Calculated properties

rock-salt lutetium monosulfide (#225); PET-OMAD-S (machine-learned potential) (remark: without LO-TO splitting); highest phonon wavenumber at q = 0 (without LO–TO splitting) 241 1/cm
cobalt(II) telluride (#194), at 1 GPa; GGA-PBEsol; unit-cell edge length a 3.843 Å; c-axis lattice parameter 5.188 Å; theoretical density 9.336 g/cm3; avg. NN distance rNN 2.570 Å; avg. NN distance at the Co site (8 neighbors) 2.576 Å; vs expt.: CoTe (B8, P63/mmc) at ambient pressure: density 8.77 g/cm³; CoTe (NiAs type, P63/mmc) at ambient pressure: a = 3.89 Å (nominal composition)
4H-zinc sulphide, started as P63mc; GGA-PBE; theoretical Eg (direct) 2.273 eV; vs expt.: band gap 3.85 eV (4H)
MnFeC₂O₆ (#148); GGA-PBEsol; ΔEf -1.33 eV/atom
Bi2Te2Se (R3m), +0.8% uniaxial strain along [1-100]; PET-OMat-S+D3(BJ) (machine-learned potential); volume per atom 32.1 Å³/atom
Ga2SbCl (P-6m2), at 0.5 GPa; DFT-LDA; DOS near EF (about ±0.2 eV) 0.267 states/eV per atom
NaZnP (#186); PET-MAD-S 1.6 (machine-learned potential); ΔEf -0.50 eV/atom
demicheleite-(Br) (BiSBr) (Pnma); HSE06@PBE; theoretical Eg (direct) 2.756 eV; vs expt.: BiSBr (Pnma): smallest direct gap 2.03 eV (film, photothermal deflection spectroscopy)
AlIn₅P₆ (#8); SevenNet-l3i5 (machine-learned potential); Debye temperature ΘD from the average sound velocity 336.6 K
FePdNi₂ (#160); MACE-MPA-0 (machine-learned potential); volume per atom 12.6 Å³/atom
SnSi₂Ge₃ (#21); PET-OMat-S (machine-learned potential) (remark: without LO-TO splitting); highest phonon wavenumber at q = 0 (without LO–TO splitting) 372 1/cm
NaAlSi (P4/nmm); GGA-PBEsol; ΔEf -0.10 eV/atom
ordered Sn₀.₅Ge₀.₅Se₀.₅Te₀.₅, two-dimensional structure, +1.6% uniaxial strain in its plane, at right angles to a shortest lattice vector; HSE06@PBE (remark: doubtful); conduction band minimum below the vacuum level 3.13 eV
Ag₂Cu₃AuSn₂ (#6); MACE-MPA-0 (machine-learned potential) (remark: without LO-TO splitting); highest phonon wavenumber at q = 0 (without LO–TO splitting) 160 1/cm
α-cristobalite germania (#92); GGA-PBEsol; theoretical density 3.930 g/cm3; avg. NN distance rNN 1.752 Å; unit-cell edge length a 4.966 Å; c-axis lattice parameter 7.171 Å; shortest interatomic distance involving Ge 1.752 Å; vs expt.: a = 4.99, c = 7.06 Å (α-cristobalite type); GeO2 (α, tetragonal, P42/mnm): density 6.239 g/cm³ (293 K)
L12 Pd₃Mn; GGA-PBEsol; net spin moment 1.09 Bohr magnetons per atom